Computed values

Formula & Space group & Theory & Atomic volume [Å³ per atom] & experimental value \\
\hline
cubic VO$_{2}$ & Fd$\bar{3}$m, #227 & DFT-HSE06 & 22.4 & VO2 (P21/c): volume = 9.84 Å³/atom (diffraction) \\
triclinic CuSe$_{2}$ & P1, #1 & r2SCAN+rVV10 & 23.0 & CuSe2 (Pnnm): volume = 19.43 Å³/atom (diffraction) \\
orthorhombic HfNi$_{2}$N & Cmcm, #63 & DFT-r2SCAN & 11.3 & - \\
monoclinic Ag$_{5}$BiSeS$_{3}$ & P2$_{1}$, #4 & r2SCAN+rVV10 & 21.0 & - \\
monoclinic In$_{4}$C$_{3}$PH$_{11}$F$_{12}$ & Cm, #8 & DFT-r2SCAN & 11.6 & - \\
monoclinic YAu$_{3}$S$_{3}$ & P2/c, #13 & r2SCAN+rVV10 & 23.8 & - \\
Co4ZnAl3 & Im-3m & DFT-r2SCAN & 11.3 & - \\
rhombohedral BiAsTeSe$_{2}$ & R3m, #160 & r2SCAN+rVV10 & 27.8 & - \\
monoclinic Ta$_{3}$Al$_{3}$Bi$_{4}$ & Cm, #8 & r2SCAN+rVV10 & 24.1 & - \\
ZnTiN2 & Cm & DFT-r2SCAN & 10.6 & - \\
rhombohedral Y$_{4}$Zn$_{3}$In & R$\bar{3}$m, #166 & DFT-r2SCAN & 23.7 & - \\
Zr2Be2SiB & P-62m & DFT-r2SCAN & 13.2 & - \\
InMoO & P-3 & DFT-r2SCAN & 17.1 & - \\
BiInNbTe5 & P3 & r2SCAN+rVV10 & 33.9 & - \\
trigonal SnIr$_{2}$O$_{6}$ & P$\bar{3}$1m, #162 & r2SCAN+rVV10 & 11.1 & - \\
orthorhombic CdPo & Pnnm, #58 & DFT-r2SCAN & 37.6 & CdPo (F-43m): volume = 37.01 Å³/atom (diffraction) \\
triclinic AgGaSnO$_{2}$ & P1, #1 & r2SCAN+rVV10 & 14.4 & - \\
orthorhombic LuMoGe & Cmcm, #63 & DFT-r2SCAN & 18.4 & - \\
V2FeCo & Fm-3m & r2SCAN+rVV10 & 11.9 & - \\
monoclinic NaAuHfO$_{3}$ & Cm, #8 & DFT-r2SCAN & 14.0 & - \\
orthorhombic FeCo$_{3}$ & Immm, #71 & DFT-r2SCAN & 11.2 & - \\
trigonal ThCuAsSe & P$\bar{3}$m1, #164 & DFT-r2SCAN & 25.2 & - \\
tetragonal TiMn$_{2}$Rh & P4/mmm, #123 & DFT-r2SCAN & 14.4 & - \\
monoclinic AuNbSbTe$_{4}$ & Cc, #9 & r2SCAN+rVV10 & 29.4 & - \\